Simulation summary

With DFT-PBEsol, we obtain for BeCd2Se2Te (P3m1, trigonal) (remark: without LO-TO splitting) a highest optical phonon frequency at Γ of 509 cm^-1.
With DFT (LDA), we obtain for Cd2ZnS2Te (P3m1) (remark: without LO-TO splitting) a highest optical phonon frequency at Γ of 321 cm^-1.
With PET-MAD-S 1.6+D3(BJ) (machine-learned potential), we obtain for C2H6Cl2SO (P21) (at 2 GPa) (remark: without LO-TO splitting) a highest optical phonon frequency at Γ of 3213 cm^-1.
With r²SCAN+D3(BJ), we obtain for C5H10CdN4O4S2 (P212121) (at 4 GPa) (remark: without LO-TO splitting) a highest optical phonon frequency at Γ of 3572 cm^-1.
Calculations on RbKZnTe (F-43m, cubic) with DFT-PBEsol (remark: without LO-TO splitting) yield a highest optical phonon frequency at Γ of 106 cm^-1.
Calculations on MnFe7 (I4/mmm, tetragonal) with PET-OMat-S (machine-learned potential) (remark: without LO-TO splitting) yield a highest optical phonon frequency at Γ of 296 cm^-1.
Measurements on unstrained MoP (P-6m2) find a highest zone-centre phonon of 409 cm⁻¹ (single crystal, Raman at room temperature). Calculations on MoP (molybdenum phosphide) (P6_3/mmc, hexagonal) (biaxial ε_∥ = -1%, (0001) plane) with DFT-PBEsol (remark: without LO-TO splitting) yield a highest optical phonon frequency at Γ of 467 cm^-1.
Calculations on ScTi4Tl5 (P4/mmm, tetragonal) with PET-OMat-S (machine-learned potential) (remark: without LO-TO splitting) yield a highest optical phonon frequency at Γ of 206 cm^-1.
Calculations on L12 TiPd3 (Pm-3m) with DFT-PBEsol (remark: without LO-TO splitting) yield a highest optical phonon frequency at Γ of 219 cm^-1.
With PET-OMAD-S (machine-learned potential), we obtain for Nb6Re (R-3, rhombohedral) (remark: without LO-TO splitting) a highest optical phonon frequency at Γ of 205 cm^-1.
Calculations on TaWIrRh5 (Amm2, orthorhombic) with DFT-PBEsol (remark: without LO-TO splitting) yield a highest optical phonon frequency at Γ of 254 cm^-1.
With DFT-HSE06, we obtain for FeAl6Ge2 (P-62m, hexagonal) (remark: without LO-TO splitting) a highest optical phonon frequency at Γ of 338 cm^-1.